- Co4RuWSi4 (space group Cmmm): HSE06 hybrid DFT bulk modulus B$_{0}$ 241 GPa
- ScB$_{3}$N$_{4}$ (space group Pm): DFT-LDA (remark: doubtful: it includes the strain energy of another functional's geometry) formation enthalpy -1.5 eV atom⁻¹
- RbBrCl$_{2}$ (space group R$\bar{3}$m): DFT-LDA softest optical mode frequency at q = 0 (negative if unstable) 67.24 1/cm, mean electronic dielectric constant ε$_{∞}$ 3.739, zero-frequency electronic refractive index (directional average) 1.934, birefringence n$_{∥}$ − n$_{⊥}$ relative to the optic axis 0.638
- Sr$_{2}$ZnCd$_{3}$Pb$_{2}$Si$_{2}$ (space group C2): HSE06 hybrid DFT calculated E$_{g}$ 0.0 eV
- CaMgSi (space group F$\bar{4}$3m): PET-MAD-S 1.6+D3(BJ) (machine-learned potential) mean atomic volume 25 Å³/atom; vs expt.: CaMgSi (Pnma): volume = 22.68 Å³/atom (100 K, diffraction)
- Sr$_{2}$SiO$_{4}$ (space group I4/mmm): SevenNet-l3i5 (machine-learned potential) softest optical mode frequency at q = 0 (negative if unstable) 136.1 1/cm
- Ag2CdGeS2Se2 (space group Fmm2), on the lattice of Ag2CdSiS2Se2: HSE06 hybrid DFT calculated E$_{g}$^dir 1.247 eV
- Ba2GdSbO6 (space group Fm-3m): OFR2 mean atomic volume 15 Å³/atom
- Pt4Si5Ge3 (space group P-43m): DFT (PBEsol) bulk modulus B$_{0}$ 154 GPa
- Mg3Zn3S2Te4 (space group P3m1), on the lattice of Cd3Zn3S2Te4: MACE-MPA-0 (machine-learned potential) (remark: without LO-TO splitting) highest phonon wavenumber at q = 0 (without LO–TO splitting) 334 1/cm
- Na$_{4}$BaP$_{2}$ (space group R$\bar{3}$m): AM05 calculated E$_{g}$^dir 0.910 eV
- CsKBr$_{2}$ (space group R$\bar{3}$m): r2SCAN meta-GGA mean atomic volume 42 Å³/atom